Q: What does r2SCAN give for In₅Sn [R32, no. 155]?
A: The In–In nearest-neighbor distance is 3.28 Å and the shortest In–Sn bond length is 3.30 Å.

Q: What does r2SCAN give for the 197Au Mössbauer spectrum of CaYAuSn [F-43m, no. 216]?
A: The ΔEQ(Au) is 0.00 mm/s.

Task: estimate the r2SCAN result for Ba₂PtInO₆ [Fm-3m, no. 225].
Answer: average Bader volume of Ba 21.7 Å³, average Bader volume of Pt 11.4 Å³, average Bader volume of In 10.6 Å³ and average Bader volume of O 12.4 Å³

Q: What does r2SCAN give for NaLuPd₆O₈ [Pm-3, no. 200]?
A: The Fermi-level density of states is 0.14 per eV per atom.

Task: estimate the r2SCAN result for CdTcF₆ [R-3, no. 148].
Answer: m(Tc) 1.74 μB and m(F) 0.06 μB

Task: estimate the r2SCAN result for CsTaNiS₃ [P2₁/m, no. 11].
Answer: N_3d(EF) of Ni in states/(eV·Ni atom) 0.22, N_5d(EF) of Ta in states/(eV·Ta atom) 0.13 and N_3p(EF) of S in states/(eV·S atom) 0.040

Task: estimate the r2SCAN+U result for Fr2MnV2O6Br2 [Cmm2].
Answer: mean Mn spin magnetic moment including the spin polarization it induces 5 μB

Task: estimate the r2SCAN result for hexagonal Fe₇C₃.
Answer: bulk elastic modulus 245 GPa
Experiment gives it a bulk modulus of 201 GPa (hexagonal, ferromagnetic, 300 K, powder XRD in diamond-anvil cell and multi-anvil press).